First-principles data

DFT-r2SCAN predicts that monoclinic Rb2NaLiZn2O4 in Cm has a static dielectric constant κ of 10.
DFT-r2SCAN gives orthorhombic SrSnO3 (strontium tin oxide) in Cmcm (-1.6% strain applied along the [100] axis) a static dielectric constant κ of 12. Measurements on unstrained SrSnO3 (Pnma) find a static permittivity of 12 (ceramic).
DFT-PBEsol predicts that Ca2CdP2 in P3m1 (remark: doubtful) has a static dielectric constant κ of 17.
DFT (LDA) gives cubic aluminium nitride in F-43m (-3% strain applied along the [110] axis) a static dielectric constant κ of 8. In experiments on AlN (F-43m), the static permittivity is 8.07 (film, from the ellipsometric dielectric function).
DFT-PBEsol gives orthorhombic La2OS2 in Ibam (remark: doubtful) a static dielectric constant κ of 21.
DFT (LDA) predicts that NaInRuH6 in P312 has a static dielectric constant κ of 14.
r2SCAN+D3(BJ)-ATM predicts that Na2HgSiSe4 in I-42m has a static dielectric constant κ of 11.
DFT-PBEsol predicts that orthorhombic Na3Sr2CaAsSb2 in Amm2 (remark: doubtful) has a static dielectric constant κ of 18.
DFT-PBEsol gives rhombohedral ZnHgTi2O6 (zinc mercury titanium oxide) in R3 (+2.4% strain along [0001], no Poisson relaxation) a static dielectric constant κ of 33.
DFT-PBEsol gives monoclinic RbK2TlBr4 (rubidium potassium thallium bromide) in P2/m a static dielectric constant κ of 8.
DFT-PBEsol predicts that rhombohedral MgZn4S2Se3 in R3m has a static dielectric constant κ of 9.
DFT-r2SCAN gives rhombohedral RaAsH in R3m (remark: doubtful) a static dielectric constant κ of 13.
DFT-PBEsol gives monoclinic Mg2Zr3TiO10 (magnesium zirconium titanium oxide) in Cm a static dielectric constant κ of 22.
DFT-r2SCAN gives AlGa3N4 in I-42m a static dielectric constant κ of 9.
DFT-PBEsol gives triclinic GaPOS3 in P1 a static dielectric constant κ of 8.
DFT-PBEsol predicts that Ba4SbICl4 in Cm (+1% uniaxial strain along [010]) has a static dielectric constant κ of 10.